First-principles data

In experiments on SnSe2 (P-3m1) at ambient pressure, the smallest direct gap is 1.62 eV (optical measurement). TPSSh predicts that SnSe$_2$ (tin selenide) in R-3m (under 1.5 GPa pressure) has a calculated minimum direct band gap of 0.934 eV. As measured, MgZn3O4 (alloy, P63mc) has a band gap of 3.83 eV (film, optical absorption). hybrid DFT (HSE06) predicts that MgZn3O4 in P3m1 (+1.5% uniaxial strain along [0001]) has a calculated minimum direct band gap of 2.880 eV. hybrid DFT (HSE06) predicts that CaPbF$_6$ (calcium lead fluoride) in Fm-3m (under 2 GPa pressure) has a calculated minimum direct band gap of 6.170 eV. HISS gives GaSnSe$_3$ (gallium tin selenide) in P-31m a calculated minimum direct band gap of 1.289 eV. DFT-PBEsol predicts that Bi1 Na2 Se1 Te3 Y1 in Pm (+2% (010) biaxial strain) has a calculated minimum direct band gap of 1.524 eV. DFT (r2SCAN) predicts that RbAlC2O6 in R-3 has a calculated minimum direct band gap of 5.569 eV. hybrid DFT (HSE06) gives HgGa2S2Se2 in C2 (at 1 GPa) a calculated minimum direct band gap of 2.200 eV. hybrid DFT (HSE06) gives SrYInSnO6 in R3 a calculated minimum direct band gap of 4.151 eV. DFT (r2SCAN) predicts that NaInS2 in C2 has a calculated minimum direct band gap of 2.187 eV. Experimentally, unstrained SnS2 (P-3m1) has a smallest direct gap of 2.88 eV (optical measurement). DD-r2SCANH gives 4H-SnS$_2$ (applied [1-100]–[0001] shear of +3.38%) a calculated minimum direct band gap of 2.609 eV. RS-DDH+SOC predicts that LuRhH$_6$ (lutetium rhodium hydride) in R-3m has a calculated minimum direct band gap of 2.670 eV. r2SCAN+D3(BJ)-ATM+SOC predicts that MgCd$_3$Hg$_2$S$_6$ (magnesium cadmium mercury sulfide) in P3m1 has a calculated minimum direct band gap of 0.779 eV.